1. CrSi2-type tantalum digermanide(0001) surface, 13.6 Å film: GGA-PBE average nearest-neighbor distance ⟨dNN⟩ 2.627 angstrom, distance between the top and bottom atomic planes of the slab 11.82 angstrom, closest atom–atom distance 2.570 angstrom
2. CuAu-ordered InGaSb2 (P-4m2): GGA-PBEsol bulk elastic modulus 47 GPa
3. La1 O8 Ta2 Y1 (No. 8): GGA-PBEsol enthalpy of mixing ΔH_mix from the C2/m end members LaTaO4 and YTaO4 11.27 meV per atom
4. Ge1 S4 Sb2 (No. 160), Ga at the Ge position (GaGe), 1 in 4: r²SCAN+rVV10 (remark: doubtful: it includes the strain energy of another functional's geometry) substitution energy E_sub -0.4 eV
5. Mo1 S4 Zr1 (No. 59), 2D sheet, 1 layer: PBE+D3(BJ) energy of cleavage 0.5 J m-2
6. WMo2 (Fmmm): DFT-LDA cell volume per atom 15 A^3/atom
7. GaAl3O6 (R3), Pb substituting for Ga, 1 in 4: r²SCAN net spin magnetization integrated over the cell 1 Bohr magnetons, largest on-site spin moment 0.276 Bohr magnetons
8. In1 N2 Sc1 (No. 25): GGA-PBEsol bulk elastic modulus 194 GPa
9. beta-NaFeO2-type magnesium silicon nitride(010) surface, 12.9 Å film: AM05 (remark: doubtful: it includes the strain energy of another functional's geometry) γ_surf 2.1 J m-2
10. Al4 Au1 Cu1(100) surface (No. 97), 9.2 Å film: PBE+D3 (remark: doubtful: it includes the strain energy of another functional's geometry) γ_surf 1.5 J m-2
11. tungstenite (tungsten disulfide) (No. 194): rev-vdW-DF2 cell volume per atom 18 A^3/atom; vs experiment: volume 17.68 Å³/atom (diffraction)
12. B1 C1 La1 (No. 107): optB86b-vdW DOS near EF (about ±0.4 eV) 0.445 states/eV per atom
13. C1 Ge1 Si1 Sn1(11-20) surface (No. 156), 3.7 Å film: GGA-PBEsol ionization potential (IP) 4.8 eV
14. grattarolaite (Fe3PO7) (No. 160), Cl at the O position (ClO) (1-fold site), 1 in 21: r²SCAN (remark: not the ground state) calculated widest band gap in the vicinity of the Fermi level 1.137 eV, calculated electronic gap between occupied and empty levels 0.000 eV
15. Al3InAsSb3 (Pm): PET-OMAD-S (machine-learned potential) bulk elastic modulus 50 GPa
16. C54 titanium digermanide(010) surface, 6.5 Å film: GGA-PBE average nearest-neighbor distance ⟨dNN⟩ 2.622 angstrom, distance between the top and bottom atomic planes of the slab 5.505 angstrom, closest atom–atom distance 2.557 angstrom
17. C3 Ga4 (No. 166), neutral C self-interstitial (C(i)), 28-atom cell, C-rich: GGA-PBEsol (remark: doubtful) defect formation energy 4.6 eV
18. lithium nickel oxide (LiNiO2) (No. 12), (100) surface plane, 4.7 Å film: GGA-PBEsol electron affinity (EA) 6.5 eV
19. Pt3 Se5 Te1 (No. 156): rVV10 (remark: doubtful: it includes the strain energy of another functional's geometry) ΔHf -0.3 eV/atom
20. Ga5 In1 N8 Sc2 (No. 111): HSE calculated widest band gap in the vicinity of the Fermi level 3.271 eV, calculated electronic gap between occupied and empty levels 3.271 eV
21. LaNiBN (P4/nmm), (100) surface, 7.4 Å film: r²SCAN E_vac − EF 2.9 eV
22. Cd1 Mg1 S1 Te1(11-20) surface (No. 160), 4.3 Å film: r²SCAN ionization potential (IP) 6.3 eV
23. O4 Si1 Sn1 (No. 113), neutral missing Sn atom (VSn), 24-atom cell, from the pure elements: PBE+D3(BJ) (remark: doubtful: it includes the strain energy of another functional's geometry) defect formation energy 9.4 eV
24. indium (In) (No. 139): GGA-PBE ρ0λ along c 7.172 10⁻¹⁶ Ω m²
25. Ga5Al3As8 (P3m1), neutral As-on-Ga antisite (site 2 of 5), 48-atom cell, from the pure elements: SevenNet-l3i5 (machine-learned potential) defect formation energy 1.1 eV
26. Au1 P1 Zr4(101) surface (No. 124), 8.3 Å film: GGA-PBE E_vac − EF 3.0 eV
27. O8 Sn3 V1 (No. 71): GGA-PBE ΔHf -1.8 eV/atom
28. Mo1 Te4 W1 (No. 8): GLLB-SC direction-averaged hole mass mh (harmonic mean) 1.484 m_e
29. Pb3SnI8 (P2/m): PBE0@PBE (remark: doubtful: the step to a band edge, which was taken from another method's bands, may not hold here) calculated VBM–CBM gap 3.3 eV
30. zincblende silicon carbide: GGA-PBE Hill-averaged shear modulus GH 187.1 GPa, Hill-averaged Young's modulus 434.0 GPa, mixing enthalpy (reference states: C and Si, both in space group Fd-3m) -271.0 meV per atom, Poisson's ratio (Hill) 0.160, aggregate compressional wave velocity VP 12.07 km/s, transverse wave speed cT in a polycrystalline solid 7.679 km/s; vs experiment: shear modulus 191 GPa (β), Young's modulus 450 GPa (polycrystal, CVD, average of commercial grades), Poisson's ratio 0.14 (3C (β)), longitudinal speed of sound 11.2 km/s (cubic); SiC (phase not stated): transverse speed of sound 7.52 km/s (ceramic, 293 K, sintered)
31. Ca1 P4 Sr1 Zn4(010) surface (No. 12), 4.0 Å film: r²SCAN+D3(BJ)-ATM electron affinity (EA) 2.5 eV
32. MgCu2Sn (P63/mmc), Pb substituting for Sn, 1 in 6: MACE-MPA-0 (machine-learned potential) substitution energy E_sub 0.7 eV